PBEsol predicts that Zn3Hg2Se4Te (R3m) has an E_f of -0.40 eV atom⁻¹.

LAK gives TlPtHfLi (F-43m) a conduction-band effective mass of 1.08 m₀.

HLE17 gives MgGeN2 (R3m) (+1% [0001] uniaxial strain, lateral dimensions fixed) a calculated minimum direct band gap of 0.485 eV. When MgGeN2 (Pna21) is measured, the band gap is 4.28 eV (film, optical transmittance).

r2SCAN predicts that Pb3SSe2 (P-3m1) (remark: without LO-TO splitting) has a maximum zone-center phonon frequency (no LO-TO splitting) of 202 1/cm.

r2SCAN+rVV10 predicts that ZrAg5 (P4/mmm) has a mean atomic volume of 17.7 Å3/atom.

SevenNet-l3i5 (machine-learned potential) predicts that ZnAu2Sc2In3 (P-4m2) has a mean atomic volume of 20.1 Å3/atom.

PET-MAD-S 1.6 (machine-learned potential) predicts that SnCd4SSe4 (R3m) has a mean atomic volume of 23.2 Å3/atom.

PBEsol gives ordered CdS0.5Te0.5 (P-4m2) (uniaxial [100] strain of +2.4%) a mean atomic volume of 29.3 Å3/atom.

PBEsol predicts that InAu6 (C2/m) has a polycrystalline transverse sound velocity of 1.136 km/s and an elastic Debye temperature θD of 148.1 K.

HSE06@PBE predicts that BaLiP (P-6m2) has a calculated VBM–CBM gap of 1.37 eV.

HSE06+D3(BJ) gives IO2F (Cc) (+3% equibiaxial strain in (010)) (remark: doubtful: it relaxed to a cell whose proportions differ from the given one's by over 8%; without LO-TO splitting) a maximum zone-center phonon frequency (no LO-TO splitting) of 923 1/cm.

PET-OMAD-S (machine-learned potential) predicts that Ga3AsN2 (Cmc2_1) has a highest zone-center phonon frequency of the computed cell of 584.3 1/cm and a mixing enthalpy with respect to P63mc GaN and P63mc GaAs of 159.0 meV per atom.